{"formula": "Hf₂Sn₂Te₁₀Zr", "sg": "P3̄m1", "xc": "r2SCAN+D3(BJ)", "heat of formation [eV/atom]": -0.66}
{"formula": "FeSi₂ (iron disilicide)", "sg": "Fm3̄m", "xc": "r2SCAN", "mean atomic volume [Å3/atom]": 12.7, "lab value": "FeSi2 (P4/mmm): volume 12.88 Å³/atom (diffraction)"}
{"formula": "Pt4Al5Ge", "sg": "Cmmm", "xc": "PBEsol", "mean atomic volume [Å3/atom]": 15.1}
{"formula": "TeO₂ (tellurium dioxide)", "sg": "P4₂/mbc", "xc": "HSE06+BSE", "real part of the complex refractive index at 589 nm with excitonic effects": 2.364, "lab value": "TeO2 (phase not stated): refractive index 2.26 (single crystal, at 630 nm, anomalous Bragg diffraction geometry)"}
{"formula": "Cu₄Ge", "sg": "P4/nbm", "xc": "HSE06", "remark": "doubtful", "density of states N(E) averaged over approximately E_F ± 0.2 eV [states/eV per atom]": 0.195}
{"formula": "Bi₂GeO₅", "sg": "Cmc2₁", "case": "-2.4% uniaxial deformation along [010]", "xc": "MACE-MPA-0 (machine-learned potential)", "mean atomic volume [Å3/atom]": 15.1, "lab value": "unstrained Bi2GeO5 (Cmc21): volume 14.46 Å³/atom (diffraction)"}
{"formula": "FeGaNi₂", "sg": "P4/mmm", "case": "P = 5 GPa", "xc": "PBEsol", "lattice parameter a [angstrom]": 3.541, "c [angstrom]": 3.515, "density ρ [g/cm^3]": 9.153, "average nearest-neighbor distance [angstrom]": 2.495, "distance from gallium to the closest atom in its first coordination shell [angstrom]": 2.495, "longest Ga–neighbour distance in the first coordination sphere [angstrom]": 2.504}
{"formula": "AuBiInNi₃", "sg": "P6̄m2", "xc": "r2SCAN", "heat of formation [eV/atom]": 0.31}
{"formula": "Li₇NbO₆", "sg": "R3", "case": "biaxially strained by -1% in the (112̄0) plane", "xc": "r2SCAN", "mean atomic volume [Å3/atom]": 9.0}
{"formula": "Co₁₁Hf₉", "sg": "I4/m", "xc": "PBEsol", "heat of formation [eV/atom]": -0.36}
{"formula": "Ti3WCu2", "sg": "P4/mmm", "xc": "HSE06", "remark": "doubtful: the average over energy may be far from the value at the Fermi level itself, and can even change the other way", "density of states N(E) averaged over approximately E_F ± 0.2 eV [states/eV per atom]": 0.582}
{"formula": "AuClI₂K₄", "sg": "P1̄", "xc": "r2SCAN", "CBM effective mass [m0]": 0.63}